DFT results

We ran r2SCAN meta-GGA on Cs₃CoF₆ in Fm-3m (remark: not the ground state) and found that its volume is 21 Å³ per atom.
We ran GFN1-xTB (tight binding) on In2Ga2P3As in R3m (+3% biaxial strain in the (0001) plane) and found that its volume is 25 Å³ per atom.
We ran EAM (force field) on TaNiAl₂ in I-4m2 (-3% uniaxial strain along [001]) (remark: doubtful: it relaxed to a cell whose proportions differ from the given one's by over 8%) and found that its volume is 15 Å³ per atom.
We ran PBE+U on Cu₂Fe₂O₃ in I4₁/amd and found that its volume is 13 Å³ per atom.
We ran PBE+D4 on ZnSe (zinc selenide) in P6₃/mmc and found that its volume is 19 Å³ per atom. As measured, ZnSe (F-43m) has a volume of 22.76 Å³/atom (diffraction).
We ran r2SCAN meta-GGA on CuAlTi₂O₆ in R3 (-3% uniaxial strain along [1-100]) and found that its volume is 10 Å³ per atom.
When Ge₅Sn₃ in P3m1 is calculated with PET-OMat-S (machine-learned potential), the volume is 29 Å³ per atom.
We ran rigid-ion Morse (force field) on GeSiO₄ in C2 (at 4 GPa) and found that its volume is 14 Å³ per atom.
We ran EAM (force field) on Mg4Ag3Au in Im-3m and found that its volume is 20 Å³ per atom.
When Zr₂Mo₂C₃Si in P6₃mc is calculated with PET-MAD-S 1.6 (machine-learned potential), the volume is 13 Å³ per atom.
When LaLuSe₃ in C2/m is calculated with r2SCAN meta-GGA, the volume is 28 Å³ per atom.
When HfSiO₄ (hafnium silicate) in F-43m is calculated with GGA-PBE, the volume is 24 Å³ per atom. In experiments on HfSiO4 (I41/amd), the volume is 10.73 Å³/atom (diffraction).
We ran PET-OMat-S (machine-learned potential) on CaFeCoAs2 in I-4m2 and found that its volume is 17 Å³ per atom.
We ran GGA-PBE on Mn₃GeC in Pm-3m and found that its volume is 11 Å³ per atom. Experiment gives Mn3GeC (I4/mcm) a volume of 11.68 Å³/atom (diffraction).
When YIn₄N₅ in R-3m is calculated with PET-MAD-S 1.6 (machine-learned potential), the volume is 13 Å³ per atom.
When Hg₂SSe in P3m1 is calculated with GGA-PBEsol, the volume is 27 Å³ per atom.
When HfTa8AlC6 in P-6m2 is calculated with GGA-PBEsol, the volume is 13 Å³ per atom.
We ran r2SCAN meta-GGA on In₂GaAlS₆ in P-6m2 and found that its volume is 21 Å³ per atom.
We ran rev-vdW-DF2 on Ga₂SbB₃As₆ in P3m1 and found that its volume is 18 Å³ per atom.
When VWSi₄ in C2/m is calculated with MACE-MPA-0 (machine-learned potential), the volume is 13 Å³ per atom.
When AuCuSn₂ in P-3m1 is calculated with PET-MAD-S 1.6 (machine-learned potential), the volume is 21 Å³ per atom.
When MgCdCo₄O₆ in P3m1 is calculated with GGA-PBE, the volume is 13 Å³ per atom.
We ran DFT-LDA on Hf₄Nb in P-3m1 (at 0.5 GPa) and found that its volume is 20 Å³ per atom.
We ran GGA-PBEsol on BaCuGaP2 in I-4m2 (-0.5% uniaxial strain along [100]) and found that its volume is 20 Å³ per atom.